DFT results

Formula & Symmetry & Case & Theory & Remark & Result & measured \\
\hline
ordered KBa₁.₅Sr₁.₅ & No. 160 & - & GGA-PBE & - & volume per atom 62.7 A^3/atom & - \\
IrCoNiSi6 & I4mm & +3% biaxial strain in the (001) plane & PET-MAD-S 1.6 (machine-learned potential) & - & ΔE vs. the undeformed cell 11.15 meV atom⁻¹; avg. in-plane stress (+ = tension) 4.319 GPa & - \\
Sb2 Se3 & - & 2D form & GGA-PBE & without LO-TO splitting & highest optical phonon frequency at Γ 204 1/cm & - \\
Cd1 S2 Te1 Zn2 & No. 156 & - & GGA-PBEsol & - & volume per atom 23.8 A^3/atom & - \\
Cr2 O6 Sr3 & No. 167 & - & PBE+U & - & a-axis lattice constant 9.738 Å; unit cell dimension c 10.89 Å & - \\
zinc blende AlP & - & - & optB86b-vdW & - & volume per atom 20.7 A^3/atom & - \\
NaLuMn2O6 & Pmn21 & - & r2SCAN meta-GGA & - & magnetic moment per atom 0.60 μB per atom & - \\
Mo1 S1 Se1 & No. 156 & -0.5% (0001) biaxial strain & GFN1-xTB (tight binding) & doubtful: it relaxed to a cell whose proportions differ from the given one's by over 8% & theoretical bandgap energy 0.17 eV & Mo1 S1 Se1 (P3m1): optical gap = 1.78 eV (film, 1 layer, 0 K, photoluminescence of the neutral exciton) \\
Pb3 S1 Te2 & No. 139 & I4mm ordering & GGA-PBEsol & - & a-axis lattice constant 4.454 Å; unit cell dimension c 18.73 Å; ρ_calc 8.127 g/cm3; mean nearest-neighbour distance 3.034 Å & - \\
bcc Sn & No. 229 & under 0.5 GPa pressure & WC & - & electronic density of states at the Fermi level N(E_F) 0.584 states/eV per atom; average Fermi velocity 15.04 10⁵ m/s; elastic stiffness coefficient c11 49.85 GPa; elastic stiffness coefficient c12 62.31 GPa; elastic stiffness coefficient c44 21.52 GPa & - \\
D022 TaPd3 & I4/mmm & - & TPSS & - & volume per atom 15.2 A^3/atom & volume = 15.01 Å³/atom (diffraction) \\
Co3 Fe4 Pd1 & No. 65 & - & MACE-MPA-0 (machine-learned potential) & - & formation energy -0.01 eV/atom & - \\
Mn2NiO3 & P-3m1 & - & optB88-vdW & - & maximum local spin moment 4.223 Bohr magnetons & - \\
carobbiite (KF) & - & - & GGA-PBE & - & volume per atom 19.8 A^3/atom & volume = 19.11 Å³/atom (diffraction) \\
Ge1 O2 Pb1 & No. 129 & - & rev-vdW-DF2 & - & electron effective mass m* 0.37 m_e & - \\
ordered Hf₀.₂₅Zr₀.₂₅Ti₀.₅S₂ & No. 25 & - & AM05 & doubtful: the average over energy may be far from the value at the Fermi level itself, and can even change the other way & mean density of states in a window of roughly ±0.4 eV centred on E_F 0.183 states/eV per atom & - \\
K2O6BrCl & Cm & - & PBE0@PBE & - & theoretical bandgap energy 6.12 eV & - \\
Nb2AsP & Imm2 & +0.8% biaxial strain in the (001) plane & TPSS & doubtful & mean density of states in a window of roughly ±0.2 eV centred on E_F 0.164 states/eV per atom; average Fermi velocity 3.186 10⁵ m/s & - \\
K1 O6 Sc1 Sn2 & No. 38 & - & r2SCAN meta-GGA & - & electron effective mass m* 0.26 m_e & - \\
ordered W₀.₇₅Mo₀.₂₅Se₁.₂₅Te₀.₇₅ & No. 156 & - & r2SCAN+rVV10 & - & theoretical bandgap energy 0.18 eV & - \\
As1 Cs2 I6 Li1 & No. 123 & - & GGA-PBEsol & - & theoretical bandgap energy 0.00 eV & - \\
Ta1 W4 & No. 12 & +1.2% (001) biaxial strain & GGA-PBEsol & - & a-axis lattice constant 13.24 Å; cell length b 4.539 Å; unit cell dimension c 2.727 Å; ρ_calc 18.76 g/cm3; mean nearest-neighbour distance 2.727 Å; shortest Ta–neighbor distance in the first coordination shell 2.727 Å & - \\
Ge1 S1 Se1 Zn1 & No. 25 & - & rSCAN & - & theoretical bandgap energy 0.00 eV & - \\
ordered In₀.₅Ga₀.₅P₀.₅As₀.₅ & No. 25 & - & GGA-PBE & - & volume per atom 25.1 A^3/atom & - \\